DFT results

Within PBEsol+DMFT, NiAs-type NbS [P6₃/mmc, hexagonal] (at a pressure of 2.5 GPa) is found to have a largest persistent d-electron local moment in the paramagnet of 0.095 μ_B, a largest instantaneous d-shell magnetic moment of 1.692 μ_B and a quasiparticle mass enhancement factor m*/mb of 1.121.
L12 Fe₃Pt (under uniaxial strain of +4.5% in the [110] direction, other dimensions fixed) was studied in optB88-vdW, where its net magnetization equals 2.15 μB/atom. In experiments on unstrained Fe3Pt (Cu3Au (L1_2) type, ordered, Pm-3m), the saturation moment per atom is 2.2 μB (extrapolated to 0 K, magnetization).
Ba3Sc2HfO9 [P-3m1] (-0.5% biaxial strain in the (0001) plane) was studied in vdW-DF-cx, where its calculated band gap Eg equals 0.00 eV.
CdHg₂Se₃ [F222, orthorhombic] was studied in HSE06 hybrid DFT (remark: doubtful: it includes the strain energy of another functional's geometry), where its enthalpy of formation equals 0.00 eV/atom.
WMoRuCo₅ [C2, monoclinic] was studied in HISS, where its DOS near EF (about ±0.4 eV) equals 0.364 states/eV per atom.
ordered LaGe₀.₂₅Si₀.₇₅ [Pmm2, orthorhombic] ((001) biaxial strain, ε∥ = +1.5%, ε⊥ = 0) was studied in DFT (PBEsol), where its DOS near EF (about ±0.2 eV) equals 0.936 states/eV per atom, its strain energy per atom equals 5.792 meV/atom and its average in-plane stress (σxx + σyy)/2 (tensile > 0) equals 2.351 GPa.
Within RPA@r2SCAN, TaWN [P4/nmm, tetragonal] is found to have an enthalpy of formation of -0.78 eV/atom.
C₄Te₆ [P2₁/c, monoclinic] was studied in DFT-LDA (remark: doubtful: it relaxed to a cell whose proportions differ from the given one's by over 8%), where its calculated lowest direct bandgap equals 0.408 eV.
Within r2SCAN meta-GGA, BaAgBr6 [C2/m] is found to have a DOS near EF (about ±0.2 eV) of 0.350 states/eV per atom.
Within PET-OMAD-S (machine-learned potential), LaAuCdAs₂ [P3m1, trigonal] (remark: without LO-TO splitting) is found to have a highest Γ-point phonon frequency of 177 cm⁻¹.
HfCuPb [Pnma] (+2% biaxial strain in the (100) plane) was studied in DFT (PBEsol), where its DOS near EF (about ±0.4 eV) equals 0.531 states/eV per atom, its strain energy per atom equals 7.076 meV/atom and its average in-plane stress (σxx + σyy)/2 (tensile > 0) equals 2.973 GPa.
Within DFT (PBEsol), YNi3Si2 [P6/mmm] is found to have an average volume per atom of 13.6 A^3/atom.
Ag₃POS₃ [Cm, monoclinic] (constrained to the Ag₃POSe₃ lattice) was studied in mBEEF, where its calculated lowest direct bandgap equals 2.203 eV.
Within BEEF-vdW, Co₃PdGe₄ [C2/m, monoclinic] (remark: doubtful: it includes the strain energy of another functional's geometry) is found to have an enthalpy of formation of -0.14 eV/atom.
Within DFT (PBEsol), MgYRh₂Ge₂ [P3̄m1, trigonal] is found to have an enthalpy of formation of -0.80 eV/atom.
Within LDA+SOC, Fe₂Si [P3̄m1, trigonal] (-0.8% [0001] uniaxial strain) is found to have a DOS near EF (about ±0.2 eV) of 0.687 states/eV per atom, a maximum site-projected spin moment of 2.381 μ_B and a largest single-atom μ_orb (magnitude) of 0.048 μ_B.
Within rVV10, MoOF₄ [C2/c, monoclinic] (remark: doubtful: two programs disagree under rVV10) is found to have an enthalpy of formation of -2.55 eV/atom. When MoOF4 (P21/c) is measured, the formation enthalpy is -1380 kJ/mol.
Within HSE12, MgCdZnSe₃ [P6₃mc, hexagonal] is found to have a calculated lowest direct bandgap of 2.429 eV and a hole effective mass (harmonic mean over directions) of 0.539 m₀.
Within HSE06 hybrid DFT, rock-salt ZnS ((001) in-plane biaxial strain of -2.4%) (remark: doubtful) is found to have a calculated lowest direct bandgap of 3.243 eV. As measured, unstrained ZnS (zincblende, F-43m) has a band gap of 3.66 eV (300 K).
Ba₂Ag₂Te₂Se [C2/m, monoclinic] was studied in MACE-MPA-0+D3(BJ) (machine-learned potential), where its enthalpy of formation equals -1.06 eV/atom.
Ta₅Al [C2/m, monoclinic] (at a pressure of 6 GPa) was studied in MACE-MPA-0 (machine-learned potential), where its average volume per atom equals 17.2 A^3/atom.
NbPt6Zn [P4/mmm] was studied in LDA+SOC, where its DOS near EF (about ±0.2 eV) equals 0.534 states/eV per atom.
Ni3Ti-type TiPt₃ ((0001) in-plane biaxial strain of +2%) was studied in PET-OMAD-S (machine-learned potential), where its average volume per atom equals 15.2 A^3/atom. As measured, unstrained TiPt3 (P-3m1) has a volume of 14.61 Å³/atom (diffraction).
Y2AuCu [Pmc21] was studied in PET-MAD-S 1.6 (machine-learned potential), where its incompressibility equals 75 GPa.
Cu4In3Bi [C2/m] was studied in DFT (PBEsol) (remark: doubtful), where its relative energy E_rel (reference: Pmm2 ordering) equals 2.484 meV/atom.
Within r2SCAN meta-GGA, TaCrIr₆ [P4/mmm, tetragonal] is found to have a net magnetization of 0.20 μB/atom.
Within PET-MAD-S 1.6 (machine-learned potential), Zr2Ru6C [Fm-3m] is found to have a lowest ω_opt(Γ) (< 0 if imaginary) of 87.97 cm⁻¹.
Sr2Mn2CP2 [C2/m] was studied in r2SCAN meta-GGA, where its average volume per atom equals 17.7 A^3/atom.
Within r2SCAN meta-GGA, Fe₃Co [Immm, orthorhombic] is found to have an enthalpy of formation of -0.13 eV/atom.
Within EAM (force field), MgPd₅ [R32, rhombohedral] is found to have an average volume per atom of 15.6 A^3/atom.
Xe [P6₃/mmc, hexagonal] was studied in HSE06+BSE, where its EB of the lowest-lying direct exciton equals 1.514 eV, its spectral position of the lowest-energy bright exciton equals 5.869 eV and its refractive index at 589 nm including excitonic effects equals 1.574. In experiments on Xe (solid, Fm-3m), the exciton binding energy is 1 eV (Γ(3/2) exciton series, VUV absorption exciton series) and the refractive index is 1.485 (at 589 nm, 80 K).
Within DFT (PBEsol), a sheet of CdSn5O6 (+0.8% biaxial strain in its plane) is found to have a strain energy per atom of 0.564 meV/atom and an average in-plane stress (tensile positive) of 0.441 N/m.